crystal; space group; system; method; remark; result; measured
In₆P₂As₃Sb; P3m1; neutral In vacancy (site 4 of 6), 36-atom cell, from the pure elements; MACE-MPA-0 (machine-learned potential); -; formation energy -0.12 eV; -
YFe₄Ge₂; -; (100)-oriented slab, about 7 Å thick, with Pb for the outermost Ge; hybrid DFT (HSE06); -; net magnetization 1.60 μB/atom; -
ThCd₂; P6/mmm; (112̄0) slab, 5.0 Å film; HISS; -; calculated energy gap 0.00 eV; -
tetragonal rutile vanadium dioxide; -; (100) slab, 9.1 Å film; DFT-PBEsol; -; surface energy σ 0.71 J/m2; -
TaFe2Pt; I-4m2; (100) surface, 5.6 Å film; DFT (r2SCAN); doubtful: it includes the strain energy of another functional's geometry; surface energy σ 2.68 J/m2; -
Tl₂SeI₄; I4/mmm; neutral I vacancy, 28-atom cell, from the pure elements; DFT (r2SCAN); -; formation energy 1.45 eV; -
ScZrPtPd; F-43m; (110) surface, 7.0 Å film; DFT-PBEsol; -; electronic density of states near the Fermi level (within about 0.2 eV) 0.680 states/eV per atom; -
NbRhPtZn; I4̄m2; -; DFT-PBEsol; -; electronic density of states near the Fermi level (within about 0.4 eV) 0.477 states/eV per atom; -
Hf₂ZrPt₃Al₃; Amm2; -; HISS+SOC; -; calculated energy gap 0.00 eV; -
CrPt₂Pd; P4/mmm; -; PBEsol+DMFT; -; "maximum long-time d-shell magnetic moment in the paramagnetic phase 3.694 Bohr magnetons; maximum instantaneous local moment of a d shell 3.901 Bohr magnetons"; -
Eu₂Ag₂PAs; P6̄m2; neutral Ag vacancy (next to 3 P), 24-atom cell; DFT-PBEsol; -; "average displacement of first-nearest-neighbor atoms away from the defect site -0.017 Å; displacement d_max of the most displaced host atom 0.104 Å"; -
MoPt3; I4/mmm; -; DFT-PBEsol; -; E_f -0.29 eV per atom; -
Ca₂CuAgTe₂F₂; P4̄m2; -; DFT (r2SCAN); -; "crystal density 5.675 g/cc; average distance from each atom to its closest neighbor 2.591 Å; mean interatomic distance between copper and its 8 nearest neighbouring atoms 2.846 Å; mean interatomic distance between silver and its 8 nearest neighbouring atoms 2.846 Å"; -
Fe₁₃Co₂Ir; P4/mmm; -; PET-OMat-S (machine-learned potential); -; Debye characteristic temperature from elastic data 452.0 K; -
Fe11Si5; Pm-3m; -; optB86b-vdW; -; "electronic density of states near the Fermi level (within about 0.4 eV) 0.775 states/eV per atom; largest atomic spin magnetic moment 2.526 Bohr magnetons"; -
CaPd₄Au₈; C2/m; neutral Ca on the Pd site, 26-atom cell, from the pure elements; r2SCAN+SOC; doubtful: it includes the strain energy of another functional's geometry; formation energy -0.88 eV; -
Cs2RbCrF6; Fm-3m; -; PET-OMat-S (machine-learned potential); -; bulk elastic modulus 31 GPa; -
MgZnSe₂; P3m1; neutral Se vacancy (site 4 of 6), 36-atom cell; PBEsol+D3(BJ); -; "calculated widest band gap in the vicinity of the Fermi level 1.353 eV; calculated E_LUMO − E_HOMO 1.353 eV"; -
cotunnite hafnia; -; (010) slab, 4.9 Å film; DFT-PBEsol; -; CBM depth below vacuum 2.99 eV; HfO2 (phase not stated): electron affinity = 2.7 eV
Ba₂Ag₃Se₂S₂; I4/mmm; -; SevenNet-l3i5 (machine-learned potential); -; volume 25.8 Å3/atom; -
YZrMo₄; F4̄3m; -; DFT-PBEsol; -; electronic density of states near the Fermi level (within about 0.4 eV) 0.874 states/eV per atom; -
γ′-TaCo₃; -; substitutional Pb on the Ta site, 1 in 8; r2SCAN+rVV10; -; electronic density of states near the Fermi level (within about 0.4 eV) 0.874 states/eV per atom; -
Y₂C₃N₆; C2/m; substitutional Ga on the C site (site 1 of 2), 1 in 9; DFT-PBEsol; -; substitutional energy 3.38 eV; -
HgPF₆Br; P1; two-dimensional (2D) nanosheet, 2 layers; PBEsol+D3; doubtful; CBM depth below vacuum 9.78 eV; -
SrMgIn3; I-4m2; Pb substituting for In (5-fold site), 1 in 15; DFT-PBEsol; -; electronic density of states near the Fermi level (within about 0.4 eV) 0.317 states/eV per atom; -
lithium indium selenide; I4₁/amd; -; hybrid DFT (HSE06); -; calculated energy gap 1.09 eV; LiInSe2 (Pna21): band gap = 2.83 eV (300 K, UV-vis-NIR transmission)
Li8IrO6; R-3; -; rev-vdW-DF2; -; "electronic density of states near the Fermi level (within about 0.4 eV) 0.337 states/eV per atom; spin polarisation in the vicinity of the Fermi level -41.65 %; largest atomic spin magnetic moment 0.630 Bohr magnetons"; -
CaPdF4; I4/mcm; Sc substituting for Ca, 1 in 4; DFT (r2SCAN); -; "calculated widest band gap in the vicinity of the Fermi level 1.408 eV; calculated E_LUMO − E_HOMO 0.000 eV"; -
Ti7As2S2; Imm2; O substituting for S, 1 in 6; DFT (r2SCAN); -; substitutional energy -0.16 eV; -
TaIrNiZn; I4̄m2; -; PET-OMat-S (machine-learned potential); -; E_f -0.42 eV per atom; -
SrCa₂N₂; P3̄m1; -; PET-OMat-S (machine-learned potential); -; lowest q = 0 optical phonon frequency ν_opt (minus sign if imaginary) 83.17 1/cm; -
HfTi3Mn2; P4/mmm; -; DFT (r2SCAN); -; bulk elastic modulus 145 GPa; -